Calculated properties

Ge1 Li2 O4 V1 (Pmn21) by PBE+U => heat of formation -2.20 eV per atom
spinel silicon nitride by PBE => calculated min. direct gap 3.444 eV; vs expt.: band gap = 5.05 eV
Cr2 Fe3 In1 O9 (Cmcm) by r2SCAN => net spin moment 0.07 Bohr magnetons per atom
Ir1 Ru1 Si4 (R-3m) by PBE => volumetric mass density 7.275 g/cm³, average nearest-neighbor distance 2.458 Å, average Ir-site bond length (8 nearest neighbors) 2.478 Å
B4 Cd1 Li8 O12 Sr1 (P2/m) by HSE06@PBE => calculated band-gap energy 5.28 eV
Ge1 Si1 (P63/mmc) by GFN1-xTB (tight binding) => electronic density of states near the Fermi level (within about 0.2 eV) 0.487 states/eV per atom, average Fermi velocity 6.343 10⁵ m/s, relative total energy (P3m1 phase taken as zero) 378.9 meV per atom
Cd2 Se1 Te1 (R3m) by r2SCAN => unit-cell parameter a 4.488 Å, lattice constant c 21.99 Å, volumetric mass density 5.602 g/cm³, average nearest-neighbor distance 2.703 Å
Hg1 P1 Sb1 Zn2 (P4mm) by PBE => unit-cell parameter a 3.897 Å, lattice constant c 8.333 Å, volumetric mass density 6.352 g/cm³, average nearest-neighbor distance 2.645 Å
Al2 Ga1 In1 N4 (P-42m) by PBEsol => minimum optical phonon frequency ω_min at the Γ point (imaginary modes negative) 152.9 cm⁻¹, mean high-frequency relative permittivity 5.691
Cl5 Na3 Zn1 (I4/mcm) by PET-OMat-S (machine-learned potential) => minimum optical phonon frequency ω_min at the Γ point (imaginary modes negative) -78.05 cm⁻¹
face-centered cubic ruthenium metal by TPSS => volume per atom 13.6 Å³/atom; vs expt.: Ru (P63/mmc): volume = 13.55 Å³/atom (diffraction)
K4CaCo3F12 (P-1) by PBE+U => unit-cell parameter a 6.018 Å, cell length b 6.047 Å, lattice constant c 10.43 Å
Hf1 O8 Zr3 (P2) by PBE => elastic Debye temperature θD 472.4 K
C2 Cr1 Ti1 (R-3m) by LDA => electronic density of states near the Fermi level (within about 0.2 eV) 0.490 states/eV per atom, average Fermi velocity 2.815 10⁵ m/s
N1 O1 Sb1 (P21/c) by PBEsol => volumetric mass density 7.071 g/cm³, average nearest-neighbor distance 2.028 Å, unit-cell parameter a 5.190 Å, cell length b 4.742 Å, lattice constant c 5.793 Å, β (conventional cell) 90.48 deg
Ge7 Si1 (Amm2), +1% uniaxial strain along [010] by GFN1-xTB (tight binding) => calculated band-gap energy 0.00 eV
NiCuAl (I4mm), +2% biaxial strain in the (100) plane by PBEsol (remark: doubtful) => perpendicular strain ε⊥ along the (100) normal -3.300 %
cubic cesium tin trichloride by PET-OMat-S (machine-learned potential) => longitudinal sound speed in the polycrystalline material 3.223 km/s, shear sound speed (polycrystalline) 1.673 km/s, elastic Debye temperature θD 169.1 K
AlTaO4 (aluminium tantalate) (C2/m), -1% uniaxial strain along [010] by PBE (remark: doubtful) => electron band mass 1.31 m_0
Bi1 Sb1 Te3 (P21/m), -0.5% biaxial strain in the (001) plane by LDA => volume per atom 32.2 Å³/atom
Al2 Ni1 Rh1 (P4/mmm), -1.2% biaxial strain in the (001) plane by PBEsol => minimum optical phonon frequency ω_min at the Γ point (imaginary modes negative) 154.9 cm⁻¹
C1 Cl2 P2 Sr2 (C2/m), -3% biaxial strain in the (001) plane by PW91 => electron band mass 2.24 m_0
Ga1 In1 S2 (P-6m2) by PBE+D3(BJ) => reciprocal of the direction-averaged inverse hole effective mass 0.358 m_0
Al8 As4 N1 P3 (R3m) by PBEsol => calculated band-gap energy 0.00 eV